A neutral K-on-Cs antisite in CsKO (C2/m) (36-atom supercell) was studied in GGA-PBEsol, where its calculated widest DOS gap near the Fermi level E<sub>F</sub> equals 0.665 eV and its calculated electronic gap between occupied and empty levels equals 0.665 eV. Substitutional Si on the O site (next to 1 Ni) in Ba<sub>3</sub>NiO<sub>4</sub> (R-3c) (Si doping level: 12.5%) was studied in HISS, where its calculated widest DOS gap near the Fermi level E<sub>F</sub> equals 1.328 eV, its calculated electronic gap between occupied and empty levels equals 1.328 eV, its total magnetic moment per cell equals 4 μB and its largest on-site spin moment equals 1.565 μB. Substitutional P on the Cu site in chalcopyrite CuAlS<sub>2</sub> (1 out of 8) was studied in HSE, where its calculated widest DOS gap near the Fermi level E<sub>F</sub> equals 2.184 eV and its calculated electronic gap between occupied and empty levels equals 2.184 eV. As measured, undoped CuAlS2 (chalcopyrite, I-42d) has a band gap of 3.49 eV (direct). Substitutional Rh on the Ge site in alpha-cristobalite GeO<sub>2</sub> (P4<sub>1</sub>2<sub>1</sub>2) (1 out of 8) was studied in HSE (remark: doubtful), where its calculated widest DOS gap near the Fermi level E<sub>F</sub> equals 2.377 eV. As measured, undoped GeO2 (rutile, P42/mnm) has a band gap of 4.6 eV (single crystal, spectroscopic ellipsometry). Substitutional Sb on the Bi site (3-fold site) in Bi<sub>2</sub>AsS<sub>2</sub> (C2/m) (Sb doping level: 5%) was studied in DD-r2SCANH, where its calculated widest DOS gap near the Fermi level E<sub>F</sub> equals 0.824 eV and its calculated electronic gap between occupied and empty levels equals 0.824 eV. In<sub>2</sub>GaAl<sub>3</sub>Sb<sub>6</sub> (P-4m2) was studied in HSE, where its calculated widest DOS gap near the Fermi level E<sub>F</sub> equals 1.136 eV and its calculated electronic gap between occupied and empty levels equals 1.136 eV. CoPSe (P2<sub>1</sub>/c) was studied in HSE, where its calculated widest DOS gap near the Fermi level E<sub>F</sub> equals 0.927 eV and its calculated electronic gap between occupied and empty levels equals 0.927 eV. Cs<sub>6</sub>Na<sub>3</sub>Ir<sub>3</sub>O<sub>2</sub>Cl<sub>16</sub> (P1) (pair arrangement: intermediate) was studied in LC-ωPBE, where its calculated widest DOS gap near the Fermi level E<sub>F</sub> equals 7.954 eV, its calculated electronic gap between occupied and empty levels equals 7.954 eV, its total magnetic moment per cell equals 2 μB and its largest on-site spin moment equals 0.572 μB. Within HSE, In<sub>7</sub>Te<sub>10</sub> (R32) is found to have a calculated widest DOS gap near the Fermi level E<sub>F</sub> of 1.728 eV and a calculated electronic gap between occupied and empty levels of 1.728 eV. Substitutional K on the Rb site in CsRbBr<sub>2</sub>F<sub>2</sub> (I4mm) (1 out of 5) was studied in GGA-PBEsol, where its calculated widest DOS gap near the Fermi level E<sub>F</sub> equals 2.395 eV and its calculated electronic gap between occupied and empty levels equals 2.395 eV. P substituting for Bi in rhombohedral BiAlO3 (R3c) (1 in 8) was studied in RS-DDH, where its calculated widest DOS gap near the Fermi level E<sub>F</sub> equals 3.958 eV and its calculated electronic gap between occupied and empty levels equals 3.958 eV. Substitutional Te on the As site in In<sub>2</sub>AlPAs<sub>2</sub> (I-4m2) (Te doping level: 10%) was studied in HSE, where its calculated widest DOS gap near the Fermi level E<sub>F</sub> equals 1.214 eV and its calculated electronic gap between occupied and empty levels equals 0.000 eV. S substituting for O in Ca3SiO (Imma) (1 in 6) was studied in HSE, where its calculated widest DOS gap near the Fermi level E<sub>F</sub> equals 0.849 eV and its calculated electronic gap between occupied and empty levels equals 0.849 eV. As measured, undoped Ca3SiO (Imma) has a band gap of 0.87 eV (powder, diffuse reflectance). Within DD-r2SCANH, SrBi<sub>2</sub>O<sub>6</sub> (P-31m) is found to have a calculated widest DOS gap near the Fermi level E<sub>F</sub> of 3.733 eV and a calculated electronic gap between occupied and empty levels of 3.733 eV. In experiments on SrBi2O6 (P-31m), the optical gap is 2.0 eV (diffuse reflectance). Within GGA-PBEsol, a neutral vacancy on the S sublattice (next to 4 Cd) in Cd<sub>5</sub>ZnS<sub>2</sub>Te<sub>4</sub> (P1) (24-atom supercell) is found to have a calculated widest DOS gap near the Fermi level E<sub>F</sub> of 0.796 eV and a calculated electronic gap between occupied and empty levels of 0.796 eV. Within HSE, substitutional S on the O site in Ba<sub>2</sub>SrSeO<sub>6</sub> (Fm-3m) (1 out of 24) is found to have a calculated widest DOS gap near the Fermi level E<sub>F</sub> of 4.048 eV and a calculated electronic gap between occupied and empty levels of 4.048 eV.